DFT results

| formula | space group | case | measured | functional | volume [Å³ per atom] |
|---|---|---|---|---|---|
| NaNO | No. 12 | - | - | vdW-DF-cx | 12.0 |
| Ga2CuAgSe4 | No. 82 | - | - | r2SCAN | 23.3 |
| cubic perovskite caesium cadmium fluoride | No. 221 | - | - | r2SCAN | 18.0 |
| pyrochlore neodymium dititanate | - | - | Nd2Ti2O7 (P21): volume = 12.25 Å³/atom (diffraction) | r2SCAN | 12.5 |
| HgI4 | C2/c | - | - | r²SCAN+rVV10 | 42.0 |
| Zr2GeSiTe2 | P-4m2 | - | - | r²SCAN+rVV10 | 22.6 |
| CoSmGe2 | No. 63 | - | - | r2SCAN | 18.0 |
| RhLaP | No. 194 | - | - | r2SCAN | 20.6 |
| GaBeBO4 | No. 82 | - | - | HSE06 | 8.7 |
| Ga2Ca4As2S3 | No. 166 | - | - | PBEsol | 22.4 |
| TlGeCl3 | No. 148 | - | - | PBE | 37.6 |
| chalcopyrite ZnSnAs2 | I-42d | - | volume = 25.04 Å³/atom (diffraction) | r2SCAN | 25.3 |
| Ba3Ge2O4Te3 | No. 160 | - | - | r2SCAN | 26.5 |
| SnSb2Te | No. 166 | without spin polarization | - | r²SCAN+rVV10 | 29.9 |
| PtTl2Br4 | No. 65 | - | - | rev-vdW-DF2 | 33.1 |
| Na12K13Cl25 | No. 12 | - | - | r²SCAN+rVV10 | 26.4 |
| LiLuGe | P-62m | - | - | r2SCAN | 19.0 |
| barium metaniobate | No. 12 | - | BaNb2O6 (P21/c): volume = 13.86 Å³/atom (diffraction) | r²SCAN+rVV10 | 14.4 |
| ThSbTe | P4/nmm | - | - | rev-vdW-DF2 | 29.8 |
| CsTa3Te3 | Immm | - | - | r²SCAN+rVV10 | 30.6 |
| half-Heusler IrHfAs | No. 216 | - | - | r²SCAN+rVV10 | 18.7 |
| ditin trioxide | No. 31 | - | - | r²SCAN+rVV10 | 15.0 |
| rhombohedral pyrochlore Zn2La3Sb3O14 | - | - | - | r2SCAN | 13.1 |
| IrCa4Li3N4 | No. 65 | - | - | PBEsol | 15.4 |